DFT (PBEsol) predicts that tetragonal Zn<sub>2</sub>SnSe<sub>4</sub> in No. 121 (remark: without LO-TO splitting) has a highest optical phonon frequency at Γ of 228 cm⁻¹. DFT (LDA) gives tetragonal Ta<sub>2</sub>Co<sub>3</sub>Al in No. 123 an average DOS within approximately ±0.2 eV of the Fermi level of 0.906 states/eV per atom. mBEEF gives alpha-Sr<sub>2</sub>VO<sub>4</sub> in No. 139 ((001) in-plane biaxial strain of -1.5%) a net magnetization of 0.14 μB per atom. As measured, Te0.4Se0.6 (alloy, P3121) has a band gap of 1.25 eV (film, transmittance and reflectance). rev-vdW-DF2 gives monoclinic Se<sub>3</sub>Te<sub>2</sub> in No. 9 a calculated minimum direct energy gap of 0.845 eV. DFT (PBEsol) gives monoclinic Si<sub>2</sub>BGe in No. 12 a ⟨v<sub>F</sub>⟩ of 8.322 10⁵ m/s. DFT (r2SCAN) predicts that LaCoPtSi2 in P4/nmm has a bulk modulus B<sub>0</sub> of 138 GPa. DD-RSH-CAM gives wolframite-type GaTaO<sub>4</sub> (+2% biaxial strain in (010), no Poisson relaxation) a calculated minimum direct energy gap of 6.431 eV. PET-OMat-S+D3(BJ) (machine-learned potential) predicts that tetragonal K<sub>2</sub>PbBr<sub>6</sub> in No. 87 has an elastic modulus C<sub>44</sub> of 7.10 GPa, an isotropic Poisson ratio (VRH) of 0.334, a speed of sound (longitudinal, polycrystalline) of 2.288 km s⁻¹, a shear sound speed (polycrystalline) of 1.142 km s⁻¹ and a θ<sub>D</sub> from the mean sound velocity of 118.7 K.